Simulation summary

According to HSE06, Hf2SnBiSb2 [Cm] has an average volume per atom of 24.3 A^3/atom.
According to SevenNet-0 (machine-learned potential), Heusler AlRu$_2$Nb (uniaxial [111] strain of +1%) has an average volume per atom of 14.9 A^3/atom. Measurements on unstrained AlRu2Nb (Fm-3m) find a volume of 14.43 Å³/atom (diffraction).
At the LDA level, ordered MgSe$_{0.5}$Te$_{0.5}$ [P3m1] (remark: without LO-TO splitting) shows a maximum zone-center phonon frequency (no LO-TO splitting) of 299 cm⁻¹.
According to HSE06+D3(BJ), TiSn2Se6 [R-3] has a formation energy of -0.65 eV/atom.
At the r2SCAN+SOC level, InB3Sb4 [R3m] (at 10 GPa) shows an electronic density of states near the Fermi level (within about 0.2 eV) of 0.244 states/eV per atom.
At the WC level, CaIrGe2 [R-3m] (on the lattice of SrIrGe2) shows an electronic density of states near the Fermi level (within about 0.2 eV) of 0.629 states/eV per atom and a Fermi-surface average of v$_F$ of 4.038 10⁵ m/s.
At the PET-OMat-S (machine-learned potential) level, Ru$_2$LaSi$_2$N [I4/mmm] (uniaxial [110] strain of +3%) shows a lowest zone-centre optic mode frequency (negative when imaginary) of 26.67 cm⁻¹.
According to PET-OMat-S (machine-learned potential), HfTi4VN6 [P3m1] has a formation energy of -1.64 eV/atom.
According to r2SCANh, ordered Mg$_{0.8}$Zn$_{0.2}$O [I4/mmm] has a calculated minimum vertical band gap of 5.391 eV.
At the HSE12s level, Ag2TaAsO6 [P-1] shows a calculated energy band gap of 3.53 eV.
According to r2SCAN, Ga$_4$HgSb$_4$Te [R3m] has a unit cell dimension a of 4.379 Å, a c-axis lattice parameter of 54.23 Å, a density of 6.052 g/cm³, a mean NN distance of 2.663 Å, a shortest Ga–X distance (X in the first shell) of 2.633 Å and a longest center-to-vertex distance in the Ga coordination polyhedron of 2.672 Å.
At the HISS level, τ-AlMn [P4/mmm] (uniaxial [100] strain of -1%) shows a magnetic moment per atom of 2.04 μB per atom.
At the HISS level, MAX-phase GaV$_2$C shows a calculated energy band gap of 0.00 eV.
According to r2SCAN+D3(BJ), Zn$_2$CdMgS$_4$ [P$\bar{4}$2m] has an average ε$_∞$ of 4.989, a n$_{avg}$ (long-wavelength limit, mean over directions) of 2.234 and a birefringence (n$_e$ − n$_o$) of 0.000.
At the PBEsol level, ordered ZnSe$_{0.75}$Te$_{0.25}$ [R3m] (remark: without LO-TO splitting) shows a maximum zone-center phonon frequency (no LO-TO splitting) of 234 cm⁻¹.
According to r2SCAN, Ga$_3$AgAs$_2$Se$_2$ [P$\bar{4}$m2] (biaxially strained by +1.2% in the (110) plane) has a strain energy per atom of 1.859 meV atom⁻¹ and a mean in-plane normal stress in the tension-positive convention of 1.020 GPa.
At the r2SCAN level, ZnHg$_2$MgTe$_4$ [I$\bar{4}$2m] shows an effective mass of electrons of 0.07 m0.
At the r2SCAN level, ZnCuMg$_6$ [I4/mmm] shows an average volume per atom of 19.4 A^3/atom.
According to PBEsol, NaBC [P$\bar{6}$m2] has a hole eff. mass (directional harmonic avg.) of 0.359 m0, a polycrystalline shear modulus in the Voigt-Reuss-Hill approximation of 110.5 GPa, a VRH Young's modulus of 262.4 GPa, an elastic modulus C$_{11}$ of 495.1 GPa and an elastic modulus C$_{12}$ of 74.43 GPa.
At the r2SCAN level, CdZnMg$_2$Te$_4$ [Pm] shows an average ε$_∞$ of 6.108 and a n$_{avg}$ (long-wavelength limit, mean over directions) of 2.471.
According to PET-OMAD-S (machine-learned potential), Cu$_4$Cs$_4$Te$_3$Se [Cm] (uniaxial [100] strain of -4.5%) has a strain energy per atom of 3.831 meV atom⁻¹ and an axial stress under uniaxial loading (tensile positive) of -0.677 GPa.
According to HSE06, TlInS [Cmcm] (on the lattice of KInS) has a calculated energy band gap of 0.00 eV.
According to HSE06, TiAg$_2$BaF$_8$ [P2/m] has a calculated minimum vertical band gap of 3.811 eV.
At the r2SCAN level, TiHf$_3$CN$_3$ [Pmm2] (at the lattice parameters of Hf$_3$ZrCN$_3$) (remark: doubtful: the k-mesh, or the interpolation on it, may be too coarse) shows an electronic density of states near the Fermi level (within about 0.2 eV) of 0.335 states/eV per atom.
At the HSE06 level, beta-MnNi shows an average volume per atom of 13.0 A^3/atom. Measurements on MnNi (Pm-3m) find a volume of 13.23 Å³/atom (diffraction).
According to r2SCAN, Mg$_2$Ba$_2$As$_2$O [I4/mmm] has a hole eff. mass (directional harmonic avg.) of 0.520 m0.
At the LDA level, Pt$_2$NbTaS$_6$Se$_2$ [Cm] (biaxially strained by -4.5% in the (001) plane) shows an electronic density of states near the Fermi level (within about 0.4 eV) of 0.398 states/eV per atom.
According to PET-OMat-S (machine-learned potential), CuMoTiHf [F$\bar{4}$3m] has an average volume per atom of 16.4 A^3/atom.
At the PET-OMat-S (machine-learned potential) level, InBiO$_3$ [Pna2$_1$] (biaxially strained by +0.5% in the (010) plane) shows an average volume per atom of 14.7 A^3/atom. In the lab, unstrained InBiO3 (Pna21) shows a volume of 13.99 Å³/atom (diffraction).
At the PET-OMat-S (machine-learned potential) level, Sr2Mn2SnGe [Imma] (remark: not the ground state) shows an average volume per atom of 26.8 A^3/atom.
According to HSE06, Pd2Cl5F3 [Cm] (-3.6% biaxial strain in the (001) plane) has a calculated energy band gap of 1.24 eV.
At the HSE06 level, Ti$_2$LaKO$_6$ [Imm2] shows a calculated energy band gap of 3.49 eV.